Simulation summary

- ordered Sc0.25In0.25Al0.5N in #156, biaxially strained by -0.75% in the (11-20) plane: GGA-PBE effective mass of electrons 0.28 m₀
- BaMgC2O6 in R-3m: GGA-PBE a 5.079 Å, unit-cell parameter c 16.87 Å, density 3.723 g/cm^3, mean nearest-neighbour distance 1.542 Å, smallest first-neighbour distance of barium 2.970 Å, maximum distance from Ba to its first-shell neighbors 3.326 Å [experimental value: a = 5.022, c = 16.77 Å (diffraction); BaMgC2O6 (norsethite): density = 3.84 g/cm³]
- BaCaTi2O6 in P4/mmm: LDA volume per atom 11.7 Å³/atom
- ordered In0.5Ga0.5P0.5As0.5 in #25, biaxially strained by +1.5% in the (001) plane: GGA-PBE maximum distance from In to its first-shell neighbors 2.644 Å, out-of-plane strain ε⊥ for the (001) orientation -1.405 %
- ordered Ta0.75Nb0.25C in #221: PET-OMat-S (machine-learned potential) (remark: without LO-TO splitting) maximum zone-center phonon frequency (no LO-TO splitting) 586 1/cm
- HfMoN2 in #187: GGA-PBEsol electronic DOS in a window of about ±0.2 eV centered on the Fermi energy 0.285 states/eV per atom, mean Fermi speed 2.371 10⁵ m/s, G_VRH 196.0 GPa, E_Hill 486.9 GPa, C11 551.4 GPa, C12 183.3 GPa
- ordered W0.5Mo0.5S2, atomically thin sheet, +0.5% equibiaxial in-plane strain: Stillinger-Weber (force field) minimum optical phonon frequency ω_min at the Γ point (imaginary modes negative) 141.2 1/cm
- Ga6P5As in #115, uniaxial [100] strain of +0.5%: revPBE effective mass of electrons 0.32 m₀